Computed values

crystal & symmetry & system & method & remark & result & experiment \\
\hline
Na2Sb2B2O7 & P-3m1 & - & r2SCAN+rVV10 & - & density 4.49 g/cm3; energy relative to competing phases 52 meV per atom; cohesion energy 5.14 eV/atom & - \\
potassium lanthanum cadmium arsenide (KLaCdAs$_{2}$) & Cmc2$_{1}$ & - & r2SCAN+rVV10 & without LO-TO splitting & highest Γ-point phonon frequency 187 1/cm & - \\
iron selenide (FeSe) & P4/nmm & - & r2SCAN & - & density 5.02 g/cm3; cohesion energy 4.01 eV/atom & density 6.7 g/cm³ (300 K), cohesive energy 3.66 eV per atom (heats of formation) \\
silver zirconium bromide (Ag$_{2}$ZrBr$_{6}$) & R$\bar{3}$ & - & DD-r2SCANH with spin-orbit coupling & - & calculated band gap 3.72 eV & - \\
barium cadmium antimonide (BaCd$_{2}$Sb$_{2}$) & P$\bar{3}$m1 & - & HSE06 & - & calculated min. direct gap 0.55 eV & - \\
cerium thorium oxide (CeTh$_{2}$O$_{6}$) & I4/mmm & - & r2SCAN & - & volume 14.2 Å³/atom & - \\
CsMg2BiH2 & P-3m1 & - & r2SCAN+rVV10 with independent particles and r2SCAN+rVV10's gap & - & ion-clamped dielectric constant within the independent-particle approximation (IPA) 6.14; difference in optical absorption threshold between polarizations 0.58 eV & - \\
NbOCl$_{2}$ & Fddd & gap: HSE06, wavelength: 420, thickness: 500 & r2SCAN+rVV10 with independent particles and HSE06's gap, at long wavelengths & - & independent-particle refractive index in the long-wavelength limit 2.20; long-wavelength birefringence in the independent-particle approximation 0.409 & - \\
PbPdC$_{2}$O$_{6}$ & P$\bar{1}$ & - & B3LYP & - & calculated min. direct gap 3.92 eV; density 4.68 g/cm3 & - \\
PdPo & P6$_{3}$/mmc & - & r2SCAN, from the optical spectrum & - & Drude plasma energy ħω_p 6.33 eV & - \\
hafnium zirconium nitride (HfZr$_{2}$N$_{3}$) & R$\bar{3}$m & - & PET-MAD, harmonic (on a structure that the potential relaxed and DFT didn't) & - & MLIP-predicted lowest ω$_{opt}$(Γ) (< 0 if imaginary) 112 1/cm; ω$_{max}$(Γ) (MLIP, no LO-TO splitting) 598 1/cm; lowest phonon frequency at cell-doubling wavevectors from a machine-learning potential (negative if imaginary) 66 1/cm; imaginary soft-mode frequency from an ML potential (most negative value, 0 if none) 0 1/cm; maximum phonon frequency (machine-learning potential) 612 1/cm; average phonon frequency from a machine-learning interatomic potential 336 1/cm & - \\
Ta$_{2}$O$_{3}$Cl$_{4}$ & C2/m & - & HSE06 & - & calculated min. direct gap 4.15 eV & - \\
hafnium beryllium boride (HfBeB) & P6$_{3}$/mmc & - & r2SCAN+rVV10 & - & heat of formation -0.66 eV/atom & - \\
ZnHf2N3 & R3m & - & PBEsol & - & volume 11.7 Å³/atom & - \\
aluminum rhenium oxide (AlReO$_{4}$) & C2/m & - & r2SCAN & - & magnetic moment 0.00 Bohr magnetons per atom & - \\
Hf-Ni-Bi compound Hf$_{3}$Ni$_{4}$Bi$_{4}$ & P$\bar{4}$3m & - & r2SCAN & - & calculated band gap 0.63 eV & - \\
LaPO$_{4}$ & P2$_{1}$/c & - & r2SCAN & - & volume 12.9 Å³/atom & volume 12.66 Å³/atom (diffraction) \\
calcium platinum germanide (Ca$_{2}$Pt$_{2}$Ge) & C2/c & - & r2SCAN, for the best-conducting or the mean polarisation & - & ħω_p of the lowest plasmon (most conductive polarisation or polarisation average) 12.59 eV & - \\
thallium tungsten oxide (Tl$_{2}$WO$_{4}$) & P$\bar{3}$m1 & - & HSE06 & - & calculated band gap 4.43 eV & - \\
ZnSb$_{2}$O$_{3}$Cl$_{2}$ & Pnma & - & HSE06 & - & calculated min. direct gap 5.04 eV; calculated band gap with SOC 4.96 eV & - \\
ytterbium aluminum carbide (Yb$_{3}$AlC) & Pm$\bar{3}$m & - & r2SCAN & - & heat of formation -0.21 eV/atom & - \\
ThBi3Te & P4/nmm & - & r2SCAN, for the best-conducting or the mean polarisation & - & ħω_p of the lowest plasmon (most conductive polarisation or polarisation average) 15.64 eV & - \\
magnesium platinum silicide (MgPtSi) & F$\bar{4}$3m & - & PBEsol & - & volume 17.3 Å³/atom & - \\
rubidium bismuth telluride (RbBiTe$_{2}$) & R$\bar{3}$m & - & r2SCAN, of the electrons alone, at long wavelengths & - & optical anisotropy Δn 1.118; refractive index (RI) 3.155 & - \\